First-principles data

Ti5Te8 [C2/m], neutral Ti_i, simulation box of 26 atoms by HSE12s -> density of states within about 0.4 eV of the Fermi level 0.585 states/eV per atom
AlSe (aluminum monoselenide) [P63mc] by PET-MAD-S 1.6+D3(BJ) (machine-learned potential) -> volume 24.9 Å³ per atom
TiAl2Br8 [C2/c] by HISS (remark: doubtful) -> calculated widest gap near the Fermi level 4.066 eV
BiSb5Se2Te7 [P3m1], S substituting for Se (3-fold site), 1 in 6 by mBEEF (remark: doubtful: it includes the strain energy of another functional's geometry) -> substitution energy 0.10 eV
hexagonal lithium peroxide [P63/mmc] by HSEsol -> calculated widest gap near the Fermi level 4.321 eV, calculated gap between filled and empty levels 4.321 eV [experiment: optical gap = 3.0 eV (powder, 295 K, UV/Vis diffuse reflectance)]
β-gallium telluride, Cu_Te, 1 in every 16 substituted by r2SCAN+D3(BJ) -> substitution energy 3.10 eV
InGaAsSb [P2221], Se_Sb, 1 in every 8 substituted by r2SCAN+SOC (remark: doubtful: it includes the strain energy of another functional's geometry) -> substitution energy -0.28 eV
NbSnS3Se [Pm] by HSE03 -> calculated band gap 0.00 eV